First-principles data

GGA-PBE predicts that InGa$_3$N$_4$ (P$\bar{6}$m2, #187) (in the InAl$_3$N$_4$ lattice) has a mean electron mass of 0.16 m_e.
GGA-PBE gives La$_4$SbBi$_3$ (Pm$\bar{3}$m, #221) (remark: doubtful) a longitudinal speed of sound in a polycrystal of 3.162 km/s, a transverse speed of sound in a polycrystal of 1.704 km/s and an elastic Debye temperature of 170.9 K.
r2SCAN meta-GGA predicts that Hg$_2$SeTe (R$\bar{3}$m, #166) (in the Cd$_2$SeTe lattice) has a theoretical band gap of 0.0 eV.
GGA-PBE gives cubic CdSe (F$\bar{4}$3m, #216) (remark: doubtful: it includes the strain energy of another functional's geometry) an energy relative to the wurtzite structure of -1.51 meV/atom.
PBEsol+SOC gives VN (Fm-3m) (on the lattice of NbN) a density of states within about 0.2 eV of the Fermi level of 1.242 states/eV per atom and a largest spin moment on one atom of 0.574 μB.
GGA-PBEsol gives SnTiSi$_2$O$_8$ (Cmmm, #65) (remark: doubtful) a mean electron mass of 1.62 m_e.
rev-vdW-DF2 predicts that a sheet of WMoS$_2$Te$_2$ has a theoretical smallest direct gap of 1.274 eV.
In experiments on SnSe (orthorhombic, Pnma), the density is 6.18 g/cm³. rev-vdW-DF2 predicts that β-SnSe (Cmcm) has a density of 6.127 g/cm³, a mean distance to the nearest neighbour of 2.741 Å, a lattice constant a of 4.265 Å, a lattice constant b of 11.76 Å, a lattice constant c of 4.274 Å and a mean distance from the Sn site to its 5 nearest neighbours of 2.968 Å.
r²SCAN+D3(BJ) predicts that GaB7N8 (Imm2) (at 0.5 GPa) has a mean electron mass of 0.60 m_e.
DFT-LDA gives a sheet of MgCl$_2$ a mean in-plane Young's modulus of the sheet of 40.81 N/m.
GGA-PBE gives GaAl$_2$P$_3$ (Cmc2$_1$, #36) (ordered, space group Cmc21, 44% unlike pairs) an energy relative to the Cm order of -0.011 meV/atom.
GGA-PBE predicts that PbSrSn$_2$O$_6$ (P4mm, #99) (remark: doubtful) has a hole mass (harmonic mean over directions) of 1.587 m_e.
PET-OMAD-S+D3(BJ) (machine-learned potential) gives ZrSi$_3$C$_4$ (R3m, #160) (remark: without LO-TO splitting) a top optical phonon of 860 cm-1.
In the lab, HfN (Fm-3m) shows a volume of 11.53 Å³/atom (diffraction). GGA-PBE gives rock-salt HfN a volume of 12 Å³/atom.
Measurements on Cs2AgSbCl6 (Fm-3m) find a = 10.701 Å (powder X-ray diffraction). GGA-PBEsol predicts that Cs$_2$AgSbCl$_6$ double perovskite has a lattice constant a of 10.57 Å, a density of 3.987 g/cm³ and a mean distance to the nearest neighbour of 2.859 Å.
PET-MAD-S 1.6 (machine-learned potential) predicts that YLuSi$_2$O$_7$ (C2, #5) (uniaxial [001] strain of +1.6%) has an energy relative to the unstrained cell of 1.268 meV/atom and a uniaxial stress, positive in tension of 2.013 GPa.
DFT-LDA predicts that SrCaO2 (R-3m) (-2.4% uniaxial strain along [0001]) (remark: doubtful: the differences between the cells may be largely numerical noise or rounding) has a hole mass (harmonic mean over directions) of 0.812 m_e.
GGA-PBEsol gives In2GaAlN4 (Cm) a lowest optical phonon at the zone centre (negative if imaginary) of 91.60 cm⁻¹.
EAM (force field) predicts that AlCu (P$\bar{6}$m2, #187) (+2% strain along [1$\bar{1}$00], no Poisson relaxation) has a lowest optical phonon at the zone centre (negative if imaginary) of 161.8 cm⁻¹.
PBE+D3(BJ) predicts that HfCl4 (P2/c) (-1% uniaxial strain along [001]) (remark: doubtful) has a hole mass (harmonic mean over directions) of 1.775 m_e.
r²SCAN+D3(BJ) gives Bi$_8$Te$_9$ (R$\bar{3}$m, #166) (-2% biaxial strain parallel to (0001)) a strain normal to the (0001) plane of 2.471 %.
GGA-PBE predicts that Ti3VSi2Ge2 (Pmmm) (at 8 GPa) (remark: without LO-TO splitting) has a top optical phonon of 379 cm-1.
PBE+D3(BJ) gives HfSSe (P3m1) a volume of 23 Å³/atom.
WC predicts that Sc2HfO5 (Cmc21) (-3.6% uniaxial strain along [100], other dimensions held) has an energy relative to the unstrained cell of 15.74 meV/atom and a uniaxial stress, positive in tension of -10.81 GPa.
GGA-PBE predicts that CdZn3Se4 (P3m1) (on the lattice of CdZn3S4) has a mean distance to the nearest neighbour of 2.388 Å and a mean distance from the Se site to its 4 nearest neighbours of 2.415 Å.
r2SCAN meta-GGA predicts that Mn$_2$Fe$_4$HgGe (R$\bar{3}$m, #166) (remark: not the ground state) has a net moment of 2.0 μB/atom.
GGA-PBE predicts that AgBF$_4$ (Cmcm, #63) (in the NaBF$_4$ lattice) has a mean electron mass of 0.61 m_e.
PBE+D3(BJ) predicts that demicheleite-(Br) (BiSBr) (uniaxial [010] strain of +2.25%) has a longest distance from Bi to its first shell of neighbours of 3.048 Å and a mean transverse strain of -0.871 %.
GFN1-xTB (tight binding) gives wurtzite SiGe (P6$_3$mc, #186) an energy relative to the Cm structure of 12.83 meV/atom.
GGA-PBE gives a sheet of ZrTiSn$_2$S$_8$ (+4% in-plane biaxial strain) a hole mass (harmonic mean over directions) of 1.815 m_e, an energy relative to the unstrained cell of 27.92 meV/atom and a mean in-plane stress, positive in tension of 2.727 N/m.
GGA-PBEsol predicts that Al$_2$PAs (R3m, #160) (at p = 4 GPa) has a mean electron mass of 0.30 m_e.
r2SCAN meta-GGA predicts that Sc$_2$InAlO$_6$ (R3, #146) (+2% biaxial strain in (0001), no Poisson relaxation) (remark: doubtful) has a hole mass (harmonic mean over directions) of 1.762 m_e.